Calculations on a (0001)-oriented surface of Nb3Te4 (P63/m, hexagonal) (7.3 Å film) with PBE yield a surface energy σ of 0.78 J/m².

With LDA, we obtain for a sheet of SnPtSe4 a harmonic average of the effective mass of holes over crystal directions of 0.386 m₀.

With SevenNet-l3i5 (machine-learned potential), we obtain for an O dopant on a N site in Hf2CN (R-3m, rhombohedral) (1 in 7) a ΔE_sub of -1.35 eV.

With PBE, we obtain for InAlO3 (Imma, orthorhombic) a V/N of 10.3 Å³ per atom.

With LDA, we obtain for D022 NbAl3 (I4/mmm) a V/N of 15.3 Å³ per atom.

With RPBE, we obtain for a P dopant on a Se site in a sheet of zirconium diselenide (7.14% P) (remark: doubtful) a total spin moment m_s of the cell of 0.165 μ_B and a largest local magnetic moment (spin contribution) of 0.020 μ_B.

With rVV10, we obtain for WNbSe2Te2 (P3m1) a unit-cell parameter a of 3.544 Å, a c of 13.67 Å, a ρ of 7.704 g/cm³, an average nearest-neighbor distance of 2.675 Å and a mean nearest-neighbour (NN) distance of selenium for a coordination number of 3 of 2.612 Å.

With PBE, we obtain for a (100)-oriented surface of Co2Al5 (C2/m, monoclinic) (4.2 Å film) a vacuum work function of 4.41 eV.

With PBE, we obtain for AlSi11Ge12 (P3m1, trigonal) a unit-cell parameter a of 7.951 Å and a c of 9.777 Å.

With SevenNet-0 (machine-learned potential), we obtain for a neutral Cu vacancy in Na6AuCuO4 (Cmmm) (48-atom cell, from the pure elements) an energy of formation of 1.96 eV.

Calculations on Pd7Ga3 (C2/m, monoclinic) with optB86b-vdW yield a DOS within ~0.4 eV of E_F of 0.326 states/eV per atom.

Calculations on a (010)-oriented surface of SrCaSi (Pnma, orthorhombic) (9.8 Å film) with PBE (remark: doubtful: it includes the strain energy of another functional's geometry) yield a surface energy σ of 0.83 J/m².

Calculations on a Si dopant on a C site (site 1 of 2) in Zr3C2 (R3m, rhombohedral) (7.14% Si) with PBE yield a unit-cell parameter a of 3.383 Å, a c of 24.46 Å, a mean dopant–neighbour distance over the 6 closest atoms of 2.549 Å and a change in cell volume per atom of 2.329 %.

Calculations on Hg2AsI (R3m) with r2SCAN+D4 yield a V/N of 33.9 Å³ per atom.

Calculations on the (111) surface of L12 TiPt3 (Pm-3m) (6.8 Å film) with PBEsol yield a DOS within ~0.2 eV of E_F of 0.656 states/eV per atom.

With HSE06@PBE, we obtain for a (110)-oriented surface of InGa2P3 (Cmc21, orthorhombic) (7.8 Å film) an electron affinity χ of 3.42 eV.

Calculations on the (111) surface of Ag3Zn (Pm-3m) (9.2 Å film) with revPBE (remark: doubtful) yield a DOS within ~0.2 eV of E_F of 0.341 states/eV per atom.

Experiment gives SrTiO3 (I4/mcm) a volume of 11.84 Å³/atom (diffraction). Calculations on tetragonal SrTiO3 (I4/mcm) with MACE-MPA-0 (machine-learned potential) yield a V/N of 12.2 Å³ per atom.

With PBE, we obtain for the (110) surface of CoNiSi4 (I41/amd) (7.6 Å film) an average nearest-neighbor distance of 2.325 Å, a film thickness t from the outermost nuclear positions of 5.844 Å and a shortest interatomic distance of 2.291 Å.

With PBEsol, we obtain for a Sn dopant on an Al site (site 1 of 4) in ordered AlP0.25As0.75 (R3m, rhombohedral) (under +3% of biaxial strain in the (0001) plane ({111} on the underlying cubic axes), 1 in 16) a unit-cell parameter a of 4.097 Å, a c of 38.45 Å, a mean dopant–neighbour distance over the 4 closest atoms of 2.620 Å and a change in cell volume per atom of 0.173 %.

With PET-MAD-S 1.6 (machine-learned potential), we obtain for LiAg3Br4 (C2/m, monoclinic) a K_0 of 40 GPa.

With LAK, we obtain for a (11-20)-oriented surface of rubidium hexafluoroarsenate (R-3, rhombohedral) (3.8 Å film) (remark: doubtful: it includes the strain energy of another functional's geometry) a surface energy σ of 0.18 J/m².

With PBEsol, we obtain for a Lu dopant on a La site in anti-ThCr2Si2-type La2BiO2 (25% Lu) a DOS within ~0.4 eV of E_F of 0.151 states/eV per atom.

With r²SCAN, we obtain for a (010)-oriented surface of PbSiGe2 (Cm, monoclinic) (6.3 Å film) a DOS within ~0.2 eV of E_F of 0.295 states/eV per atom.

With SevenNet-l3i5 (machine-learned potential), we obtain for Ge2SiC (R3m, rhombohedral) (remark: doubtful: it relaxed to a cell whose proportions differ from the given one's by over 8%) a V/N of 16.3 Å³ per atom.

With PBEsol, we obtain for a Te dopant on a S site in chalcopyrite copper indium sulfide (I-42d, tetragonal) (1 in 16) a ΔE_sub of 0.90 eV.

With r²SCAN, we obtain for Fe substituting for Cr in Sr3CrN3 (P63/m) (1 in 4) a ΔE_sub of 1.03 eV.

Calculations on a two-dimensional crystal of ScSbSeTe2 with HSEsol (remark: doubtful) yield an electron affinity χ of 5.17 eV.

Calculations on Cd4SSeTe2 (R3m) with Stillinger-Weber (force field) (remark: without LO-TO splitting) yield an ω_max(Γ) of 343 cm-1.

With PBE, we obtain for a (11-20)-oriented surface of HgZnBiBr (P3m1, trigonal) (9.4 Å film) an ionisation energy of 4.66 eV.

Calculations on LaYNb2O8 (C2, monoclinic) with PBE (remark: doubtful: it includes the strain energy of another functional's geometry) yield a ΔH_mix relative to LaNbO4 (C2/c) and YNbO4 (C2/c) of 11.27 meV per atom.

Calculations on a (010)-oriented surface of Pt2AuAg (C2/m, monoclinic) (4.2 Å film) with LDA (remark: doubtful: it includes the strain energy of another functional's geometry) yield a surface energy σ of 2.30 J/m².